We ran GGA-PBEsol on Co10 Ir5 Rh1 (C222) and found that its volume is 11.7 Å³/atom.
When tungsten(IV) selenide (WSe<sub>2</sub>) (P-6m2) (-1.5% isotropic strain within the (0001) plane) is calculated with r²SCAN+rVV10, the volume is 20.8 Å³/atom. As measured, unstrained WSe2 (P63/mmc) has a volume of 20.15 Å³/atom (diffraction).
When Al3 Ir2 Pt1 (P4/mmm) is calculated with SevenNet-l3i5 (machine-learned potential), the volume is 14.2 Å³/atom.
We ran SevenNet-0+D3(BJ) (machine-learned potential) on CrCl2 (Cmc21) (remark: not the ground state) and found that its volume is 21.9 Å³/atom. As measured, CrCl2 (Pnnm) has a volume of 23.00 Å³/atom (diffraction).
When rhombohedral KO<sub>3</sub>I is calculated with r²SCAN, the volume is 17.6 Å³/atom. In the lab, KO3I (P1) shows a volume of 17.78 Å³/atom (diffraction).
When B4 Ga2 N5 P1 (P3m1) is calculated with r²SCAN+rVV10, the volume is 10.3 Å³/atom.
We ran M06-SX on chalcopyrite AISe and found that its volume is 27.9 Å³/atom. Experimentally, it has a volume of 27.00 Å³/atom (diffraction).
When Mg6Te5Se (C2/m) is calculated with GGA-PBEsol, the volume is 24.8 Å³/atom.